[r2SCAN+rVV10] BiIn3Te6 [P21/m]: energy of formation = -0.36 eV/atom
[r2SCAN+rVV10] GaC [P-3m1]: energy of formation = 0.57 eV/atom
[r2SCAN+rVV10] TiPt3Sb5 [P1]: energy of formation = -0.56 eV/atom
[r2SCAN meta-GGA] Cs2SrSnI6 [P21/c]: energy of formation = -1.48 eV/atom
[r2SCAN meta-GGA] RuSiO4 [C2, No. 5]: energy of formation = -2.04 eV/atom
[r2SCAN meta-GGA] MoSiC2 [P63mc]: energy of formation = 0.14 eV/atom
[r2SCAN meta-GGA] Hf2V5Ni3 [R-3m]: energy of formation = -0.16 eV/atom
[r2SCAN meta-GGA] Mo6Co5Si7 [C2/m, No. 12]: energy of formation = -0.41 eV/atom
[rev-vdW-DF2] tetradymite-type Bi2Te2Se: energy of formation = -0.29 eV/atom; vs experimental value: formation enthalpy = -102 kJ/mol (at 298 K, by electromotive force measurements)
[r2SCAN+rVV10] HfFeAs2 [Pnma], no spin: energy of formation = -0.30 eV/atom
[r2SCAN+rVV10] magnesium orthostannate [I4/mmm, No. 139]: energy of formation = -2.45 eV/atom
[r2SCAN meta-GGA] Cu5ScO4 [P4/mmm]: energy of formation = -1.11 eV/atom
[r2SCAN+rVV10] wurtzite aluminum arsenide [P63mc, No. 186]: energy of formation = -0.60 eV/atom; vs experimental value: AlAs (F-43m): formation enthalpy = -27.8 kcal/mol, or -0.603 eV/atom (298 K)
[r2SCAN meta-GGA] NaYMgWO6 [P21]: energy of formation = -2.92 eV/atom
[r2SCAN meta-GGA] YHf3N3 [R-3m, No. 166]: energy of formation = -1.69 eV/atom
[r2SCAN meta-GGA] W2RuC [P63/mmc, No. 194]: energy of formation = -0.03 eV/atom
[r2SCAN meta-GGA] Ru2HfGe [Fm-3m]: energy of formation = -0.69 eV/atom
[r2SCAN meta-GGA] Sn3Ge2 [P-1]: energy of formation = 0.03 eV/atom
[r2SCAN+U] MnGa3O6 [P-1, No. 2]: energy of formation = -2.12 eV/atom
[r2SCAN+rVV10] Sn3Te2S10 [P-1, No. 2]: energy of formation = -0.27 eV/atom
[r2SCAN meta-GGA] W2Be2C3 [P63/mmc, No. 194]: energy of formation = -0.05 eV/atom
[r2SCAN+rVV10] Y2Te2S [P-4m2, No. 115]: energy of formation = -1.82 eV/atom
[r2SCAN+U+rVV10] manganese(III) fluoride [C2/c, No. 15]: energy of formation = -2.77 eV/atom; vs experimental value: formation enthalpy = -261 kcal/mol (298.15 K)
[r2SCAN meta-GGA] CrIr2Ag [P4/mmm]: energy of formation = 0.25 eV/atom
[r2SCAN meta-GGA] NiZrN2 [P3m1]: energy of formation = -0.88 eV/atom
[r2SCAN+U] Cu2Ni2O5 [C2/m]: energy of formation = -0.88 eV/atom
[r2SCAN meta-GGA] LiSnPS [Pca21, No. 29]: energy of formation = -0.67 eV/atom
[r2SCAN meta-GGA] Ni5Pt2 [C2/m, No. 12]: energy of formation = -0.08 eV/atom
[r2SCAN meta-GGA] Na2OsF7 [Pnna, No. 52]: energy of formation = -2.38 eV/atom
[r2SCAN+U] NbV2O6 [P21212]: energy of formation = -2.70 eV/atom
[r2SCAN meta-GGA] SnGe2Si [P-4m2]: energy of formation = 0.07 eV/atom
[r2SCAN meta-GGA] La4Mo6O19 [I23, No. 197]: energy of formation = -2.74 eV/atom